PET-MAD-S 1.6 (machine-learned potential) run on trigonal WMo2N3 in P-3m1, No. 164 finished: elastic Debye temperature = 600.2 K
PBEsol run on NbNiSi2 in Pmm2 finished: energy of formation = -0.43 eV per atom
optB88-vdW run on trigonal Mg2ZnO3 in P-3m1, No. 164, biaxial ε∥ = -1%, (11-20) plane finished: volume = 9.7 Å³ per atom
PBEsol run on cubic KP2 in Fd-3m, No. 227 (remark: doubtful) finished: energy of formation = -0.01 eV per atom
SevenNet-l3i5 (machine-learned potential) run on hexagonal ordered PdTe0.5Se0.5 in P-6m2, No. 187 (remark: without LO-TO splitting) finished: top optical phonon = 248 cm⁻¹
SevenNet-0 (machine-learned potential) run on MgTiO3 in I4/mcm (remark: without LO-TO splitting) finished: top optical phonon = 860 cm⁻¹ [expt.: MgTiO3 (R-3): highest zone-centre phonon 714 cm⁻¹ (powder, 293 K, Raman spectroscopy)]
LDA run on Mo2Co in Fm-3m, at 2.5 GPa (remark: not the ground state) finished: density of states within about 0.2 eV of the Fermi level = 1.356 states/eV per atom, mean Fermi velocity = 3.266 10⁵ m/s
PET-OMat-S (machine-learned potential) run on tetragonal Ti2Co3Al3 in P-4m2, No. 115 finished: energy of formation = -0.35 eV per atom
PET-MAD-S 1.6+D3(BJ) (machine-learned potential) run on hexagonal ordered In0.5Ga0.5Se0.5Te0.5 in P-6m2, No. 187 finished: energy of formation = -0.56 eV per atom
r²SCAN run on WMo3Se3Te5 in Pm finished: theoretical band gap = 0.00 eV
r2SCAN+rVV10 run on trigonal GeBi3SbSe7 in P3m1, No. 156 finished: energy of formation = -0.35 eV per atom
PET-OMAD-S (machine-learned potential) run on monoclinic WSe3 in C2/m, No. 12 finished: volume = 22.2 Å³ per atom
PBEsol run on Pb4SSeTe2 in R3m finished: density = 7.609 g/cm³, mean distance to the nearest neighbour = 2.891 Å, lattice constant a = 5.284 Å, lattice constant c = 32.35 Å, mean distance from the Pb site to its 4 nearest neighbours = 3.016 Å
PBEsol run on ZrVIrSi2 in I-4m2 finished: energy of formation = -0.73 eV per atom
LDA run on orthorhombic ordered LiTa0.5Nb0.5O3 in Pmm2, No. 25 finished: theoretical smallest direct gap = 1.923 eV
HSE06@PBE run on CaPb3I8, 2D form, both in-plane lattice constants changed by +0.75% finished: electron affinity = 3.59 eV
PBEsol run on rhombohedral GaBAs2 in R3m, No. 160, +3% biaxial strain in (0001), no Poisson relaxation (remark: doubtful) finished: energy relative to the unstrained cell = 19.97 meV/atom
rigid-ion Morse (force field) run on rhombohedral Mg2TiSiO6 in R3, No. 146 finished: shear modulus (Hill average) = 79.05 GPa, Young's modulus (Hill average) = 206.4 GPa, elastic constant C11 = 347.4 GPa, elastic constant C12 = 148.1 GPa, elastic constant C13 = 80.38 GPa, elastic constant C33 = 299.1 GPa
HSE06@PBE run on tetragonal CaZnF4 in I41/amd, No. 141 finished: theoretical band gap = 6.61 eV
HSE06@PBE run on trigonal PtMoTeO8 in P3m1, No. 156, fixed ZrMoTeO8 cell finished: theoretical band gap = 2.46 eV
PBEsol run on trigonal Nb2N3 in P-3m1, No. 164 finished: elastic constant C33 = 747.9 GPa, elastic constant C44 = 143.6 GPa, Poisson's ratio (Hill average) = 0.280, longitudinal speed of sound in a polycrystal = 8.535 km/s, transverse speed of sound in a polycrystal = 4.717 km/s, elastic Debye temperature = 720.0 K
PBE+D3 run on monoclinic CuF2 (remark: not the ground state; doubtful) finished: density of states within about 0.2 eV of the Fermi level = 0.205 states/eV per atom, spin polarisation near the Fermi level = -84.22 %
PBEsol run on monoclinic ordered Ga1.5Al0.5O3 in Cm, No. 8, biaxial ε∥ = -0.8%, (001) plane finished: mean electron mass = 0.28 electron masses
PBEsol run on cubic NiS in Fm-3m, No. 225, biaxial ε∥ = -0.5%, (001) plane finished: volume = 12.5 Å³ per atom [expt.: unstrained NiS (R3m): volume 13.96 Å³/atom (diffraction)]
PBE run on cubic NiPdSi in F-43m, No. 216 finished: volume = 14.2 Å³ per atom
PBEsol run on TaNbMo2Al12 in Pmmm, +3% biaxial strain in the (001) plane finished: volume = 15.9 Å³ per atom
PBEsol run on trigonal ordered Si0.5Ge0.5 in P3m1, No. 156, +1.5% biaxial strain in (0001), no Poisson relaxation finished: energy relative to the unstrained cell = 6.060 meV/atom, mean in-plane stress, positive in tension = 2.932 GPa
PBEsol run on monoclinic Ba2SnRuO6 in C2/m, No. 12 finished: net moment = 0.18 μB per atom
PBEsol run on Ba2FeWO6 double perovskite in Fm-3m, No. 225 (remark: doubtful) finished: largest spin moment on one atom = 3.498 μB [expt.: Ba2FeWO6 (I4/m): ordered moment 3.49 μB (for Fe, 10 K, neutron powder diffraction)]
PBE run on rhombohedral ordered Hg0.2Zn0.8S in R3m, No. 160, sheared by +2.4% between the [0001] and [11-20] axes finished: theoretical band gap = 0.92 eV
vdW-DF-C09 run on LiBrF6 in R-3 (remark: doubtful: it relaxed to a cell whose proportions differ from the given one's by over 8%) finished: lowest optical phonon at the zone centre (negative if imaginary) = -47.58 cm⁻¹
PET-OMAD-S+D3(BJ) (machine-learned potential) run on trigonal ordered MoS1.5Se0.5 in P3m1, No. 156, biaxial ε∥ = -3%, (0001) plane finished: volume = 16.1 Å³ per atom